Computed values

Crystal & Symmetry & System & Functional & Remark & Result & experimental value \\
\hline
MnZnO2 & Pmc21, orthorhombic & biaxially strained by -1% in the (001) plane & GGA-PBE & - & volume 12.9 Å³/atom & - \\
TaCoNiSi2 & I-4m2, tetragonal & fixed HfCoNiSi2 cell & LDA & - & magnetic moment 0.12 μB/atom & - \\
ordered Ge0.75Si0.25 & R3m, rhombohedral & -2.25% biaxial (0001) strain at constant perpendicular cell length & Tersoff (force field) & without LO-TO splitting & highest zone-center phonon 456 cm-1 & - \\
InAlO3 & P63/mmc & - & HSE & - & calculated smallest direct gap 4.087 eV & - \\
Al3PN4 & P3m1, trigonal & - & PET-MAD-S 1.6 (machine-learned potential) & without LO-TO splitting & highest zone-center phonon 804 cm-1 & - \\
ScInAlN3 & Cm & -1.2% biaxial strain in the (001) plane & GGA-PBEsol & - & longest distance from N to its first shell of neighbours 2.370 Å; strain normal to the (001) plane 1.147 % & - \\
TiHf2NbO8 & P2 & +0.75% uniaxial strain along [010] & MACE-MPA-0 (machine-learned potential) & - & energy relative to the unstrained cell 0.259 meV/atom; uniaxial stress, positive in tension 0.850 GPa & - \\
SnHfO4 & Pnc2, orthorhombic & - & GGA-PBEsol & - & density 8.332 g/cm³; mean distance to the nearest neighbour 2.030 Å; lattice constant a 5.208 Å; lattice constant b 4.860 Å; lattice constant c 5.689 Å; mean distance from the Hf site to its 6 nearest neighbours 2.086 Å & - \\
Ca2Mg4AsBi3 & Cm, monoclinic & - & GGA-PBE & - & electron effective mass 0.05 m_e & - \\
Rb2Au2I5Cl & Cm, monoclinic & - & r²SCAN & - & shortest distance from Cl to its first shell of neighbours 2.329 Å; longest distance from Cl to its first shell of neighbours 2.329 Å & - \\
SnSe2 & Ibam & - & PBE+D3 & doubtful & hole mass (harmonic mean over directions) 0.562 m_e & - \\
TlCl & Fm-3m & +1.5% uniaxial strain along [001] & HSE06@PBE & - & calculated band gap 3.32 eV & unstrained TlCl (Pm-3m): band gap = 3.2 eV (single crystal, luminescence excitation spectra) \\
InGa2AsSb2 & P3m1, trigonal & +1.5% shear, axes [0001] and [1-100] & LAK & - & density of states within about 0.2 eV of the Fermi level 0.044 states/eV per atom & - \\
wurtzite zinc oxide & P63mc, hexagonal & biaxially strained by +0.75% in the (0001) plane & GGA-PBEsol & - & volume 11.9 Å³/atom & unstrained ZnO (P63mc): volume = 11.90 Å³/atom (293 K, diffraction) \\
BeAl & Pm-3m, cubic & - & LDA & - & density 2.521 g/cm³; mean distance to the nearest neighbour 2.488 Å; lattice constant a 2.873 Å; shortest distance from Al to another atom 2.488 Å & - \\
ordered RuGe0.75Sn0.25 & R3, rhombohedral & biaxially strained by +0.8% in the (0001) plane & vdW-DF-cx & doubtful: the gap is so narrow that the bands may be crossed or inverted & calculated smallest direct gap 0.151 eV & - \\
MnP-type platinum monogermanide & Pnma, orthorhombic & biaxially strained by +0.5% in the (001) plane & SevenNet-0 (machine-learned potential) & - & volume 16.9 Å³/atom & unstrained PtGe (Pnma): volume = 16.08 Å³/atom (diffraction) \\
In3GaAs2Sb2 & Cm, monoclinic & biaxially strained by +1.2% in the (010) plane & GGA-PBEsol & - & volume 30.3 Å³/atom & - \\
ScLuTi2O6 & P-3m1, trigonal & biaxially strained by +2.4% in the (10-10) plane & GGA-PBE & - & volume 12.4 Å³/atom & - \\
Pb2TiSnO6 & I4/m, tetragonal & biaxially strained by -0.5% in the (110) plane & LDA & doubtful & hole mass (harmonic mean over directions) 0.850 m_e & - \\
TaSi4C5 & R3m, rhombohedral & - & PET-OMat-S (machine-learned potential) & - & volume 11.2 Å³/atom & - \\
Nb4CN3 & Pm-3m & - & PET-OMat-S (machine-learned potential) & - & lowest optical phonon at the zone centre (negative if imaginary) -241.1 cm⁻¹ & - \\
CoMgTi4O8 & F-43m, cubic & - & PET-OMat-S (machine-learned potential) & - & volume 11.1 Å³/atom & - \\
GeHfN2 & R-3m, rhombohedral & - & SevenNet-l3i5 (machine-learned potential) & - & formation energy -0.55 eV/atom & - \\
Pb3HfSn2O9 & Cmmm, orthorhombic & - & GGA-PBE & - & volume 14.2 Å³/atom & - \\
ilmenite-type cadmium titanate & - & - & GGA-PBEsol & - & formation energy -2.37 eV/atom & formation enthalpy = -1231 kJ/mol (298 K, Barin's thermochemical tables) \\
CaCeZr2O7 & Imma & -1.5% biaxial strain in the (100) plane & GGA-PBE & - & energy relative to the unstrained cell 5.962 meV/atom; mean in-plane stress, positive in tension -4.426 GPa & - \\
Sc2InN3 & P-3m1, trigonal & biaxially strained by -2% in the (10-10) plane & HSEsol & - & calculated band gap 1.75 eV & - \\
MnFeCo & P3m1, trigonal & - & SevenNet-0 (machine-learned potential) & - & volume 10.8 Å³/atom & - \\
HfMoN2 & P-3m1, trigonal & biaxially strained by -0.8% in the (10-10) plane & PET-OMat-S (machine-learned potential) & - & volume 10.9 Å³/atom & - \\
Cu2FCl & P4/mmm & at 8 GPa & GGA-PBEsol & doubtful & density of states within about 0.2 eV of the Fermi level 0.038 states/eV per atom & - \\
CsMnV2O7 & P2/c & - & PBE+U & - & magnetic moment 0.36 μB/atom & - \\